Computed values

| Formula | Space group | Case | Method | Remark | Result | experiment |
|---|---|---|---|---|---|---|
| GaIn₂As₂Sb | P3m1 | As_Sb[0], 24-atom cell, from the pure elements | revPBE | doubtful: it includes the strain energy of another functional's geometry | ΔEf -0.68 eV | - |
| δ-HfN(001) surface | - | 11.3 Å film | AM05 | - | average DOS within approximately ±0.2 eV of the Fermi level 0.293 states/eV per atom | - |
| Bi₂Te₂Se | - | 2D form | DFT-LDA | - | calculated bandgap 0.89 eV | - |
| PbSiGe2 | R3m | (11-20) surface, 8.3 Å film | GGA-PBEsol | - | average nearest-neighbor distance ⟨dNN⟩ 2.489 Å; height difference between the highest and lowest nuclei in the film 7.574 Å; shortest interatomic contact 2.407 Å | - |
| Pb₂SSe | P4/nmm | - | rSCAN | - | calculated width of the largest electronic gap close to EF 0.571 eV; calculated energy of the lowest unoccupied state relative to the highest occupied state 0.571 eV | PbS0.5Se0.5 (alloy, Fm-3m): band gap 0.33 eV (300 K) |
| SnAl₂PbO₆ | R3 | P_O (site 1 of 2), 8.33% P | HSE06@PBE | - | calculated width of the largest electronic gap close to EF 0.812 eV; calculated energy of the lowest unoccupied state relative to the highest occupied state 0.812 eV; net μ_spin per cell 0.996 Bohr magnetons; maximum local spin moment 0.238 Bohr magnetons | - |
| MoTiN₂ | P3̄m1 | - | GGA-PBEsol | - | V/N 9.6 Å^3/atom | - |
| Ga₂In₄As₅P | Cm | - | MACE-MPA-0 (machine-learned potential) | - | V/N 27.1 Å^3/atom | - |
| 1T-SnS₂ | - | under -1.6% of biaxial strain in the (0001) plane | PBE+D3(BJ) | - | cell length a 3.609 Å; c lattice constant 5.887 Å | unstrained SnS2 (CdI2 (brucite) type, one-layer hexagonal, P-3m1): a = 3.638, c = 5.88 Å (single crystal, 300 K, single-crystal X-ray diffraction) |
| alpha-NiS | P63/mmc | - | GGA-PBE | - | cell length a 3.450 Å; c lattice constant 5.190 Å; ρ 5.636 g/cm³; average nearest-neighbor distance ⟨dNN⟩ 2.377 Å; shortest interatomic contact 2.377 Å | a = 9.616 Å (hexagonal), density 5.5 g/cm³ (NiAs type) |
| TaWS4 | P-6m2 | P substituting for S (next to 3 Ta), under +1% of biaxial strain in the (0001) plane, 6.25% P | PBE+D3(BJ) | - | cell length a 3.260 Å; c lattice constant 11.98 Å; average of the 3 shortest interatomic distances from the doping site 2.455 Å; relative variation of the volume per atom -0.184 % | - |
| AlCoO₃(101̄1) surface | R3̄ | 7.9 Å film | DFT-LDA | - | surface energy σ 3.04 J/m2 | - |
| Ga₆AlScO₁₂ | P1 | Sc_Ga[0] (site 1 of 6), 40-atom cell, from the pure elements | GGA-PBE | - | ΔEf -4.21 eV | - |
| ScSb | - | film, in (001) orientation,, about 12 Å thick, with Lu for the outermost Sc | GGA-PBE | - | average nearest-neighbor distance ⟨dNN⟩ 2.951 Å; thickness excluding van der Waals radii 9.360 Å; shortest interatomic distance between a substituted site and the remainder of the film 2.947 Å | - |
| ZnGeO₃ ilmenite(112̄0) surface | - | 7.6 Å film | GGA-PBE | - | average nearest-neighbor distance ⟨dNN⟩ 1.883 Å; height difference between the highest and lowest nuclei in the film 7.169 Å; shortest interatomic contact 1.774 Å | - |
| Li2BaSrB6S12 | P1 | - | PET-OMAD-S (machine-learned potential) | - | bulk modulus K 22 GPa | - |